ordered In0.5Al0.5Sb (Pmn21)
functional: r2SCAN+D3(BJ)+SOC
mean atomic volume: 31.6 Å^3/atom

TiZrHfSe6 (P312), at 0.5 GPa
functional: vdW-DF-cx
mean atomic volume: 22.9 Å^3/atom

VNbS5 (Pnma)
functional: PBEsol
mean atomic volume: 30.2 Å^3/atom

Pb2Na2S3 (C2/m)
functional: PET-OMAD-S (machine-learned potential)
mean atomic volume: 28.3 Å^3/atom

CuNiP2 (P-3m1)
functional: PET-OMat-S (machine-learned potential)
mean atomic volume: 13.5 Å^3/atom

ordered Hf0.75Ti0.25O2 (P-43m)
functional: PET-OMat-S (machine-learned potential)
mean atomic volume: 10.9 Å^3/atom

NiZr3O (Cmcm)
functional: HSE06
mean atomic volume: 15.9 Å^3/atom

ordered In0.5Al0.5P0.5As0.5 (Cm)
functional: PET-OMat-S (machine-learned potential)
mean atomic volume: 24.8 Å^3/atom

Mo3S3Se2Te (P3m1)
functional: PET-OMAD-S+D3(BJ) (machine-learned potential)
mean atomic volume: 18.0 Å^3/atom

In5PtBa (P4/mmm)
functional: PBEsol
mean atomic volume: 25.4 Å^3/atom

VW2Nb3 (P4/mmm)
functional: vdW-DF3-opt1
mean atomic volume: 16.2 Å^3/atom

1T-SnSe2 (P-3m1)
functional: HSE06+D3
mean atomic volume: 26.7 Å^3/atom
expt.: volume = 25.74 Å³/atom (diffraction)